Calculated properties

As, two-dimensional (2D) nanosheet by DFT (LDA) => electron affinity 3.8 eV
InGaPAs (R3m), biaxially strained by +1.5% in the (0001) plane by PET-MAD-S 1.6 (machine-learned potential) => average volume per atom 25 A^3/atom
GeSiO4 (I-4) by PET-MAD-S 1.6 (machine-learned potential) => average volume per atom 15 A^3/atom
columbite-type SnO2 by PBEsol0 => calculated direct band gap 3.653 eV; vs experiment: SnO2 (Pbcn): band gap 3.74 eV (film, optical transmission)
Ga4Al2P3As3 (Cm), +3% uniaxial strain along [010] by DFT-PBE => conduction-band effective mass 0.09 mₑ
Si2GeO6 (C222), biaxially strained by +3% in the (001) plane by HSE06@PBE => calculated electronic band gap 6.2 eV
hexagonal InN by DFT-PBE (remark: without LO-TO splitting) => maximum zone-center phonon frequency (no LO-TO splitting) 538 cm-1; vs experiment: InN (F-43m): highest zone-centre phonon 457 cm⁻¹ (film, Raman scattering)
Bi2O2Se (I4/mmm), -0.8% biaxial strain in the (001) plane by DFT-PBEsol => out-of-plane strain ε⊥ for the (001) orientation 0.622 %